Computed values

Sr3MgSi2O8 (space group C2/c); HSE06; volume 12.8 Å³/atom; vs measured: Sr3MgSi2O8 (P21/c): volume = 12.78 Å³/atom (diffraction)
ErRhGe (space group Pnma); r2SCAN; volume 18.2 Å³/atom
CrFe3As4 (space group Pm); r2SCAN; volume 14.9 Å³/atom
Cs3AgSn4 (space group Pmmn); r2SCAN+rVV10; volume 42.5 Å³/atom
CuNbTe2 (space group Pm), NM calculation; r2SCAN+rVV10; volume 23.0 Å³/atom
Mg36CoIr17 (space group P4/mmm); r2SCAN; volume 16.5 Å³/atom
Eu4H9 (space group I4/mmm); HSE06; volume 13.6 Å³/atom
Zr2MoPd (space group P4/mmm); r2SCAN+rVV10; volume 18.3 Å³/atom
Ce4Ni3Ga16 (space group P4/mmm); r2SCAN; volume 18.1 Å³/atom
Mg3Rh4B2 (space group P2/m); r2SCAN; volume 13.0 Å³/atom
MnTi3Se6 (space group R-3); r2SCAN+rVV10; volume 20.7 Å³/atom
PdZrF6 (space group Fm-3m); HSE06; volume 18.2 Å³/atom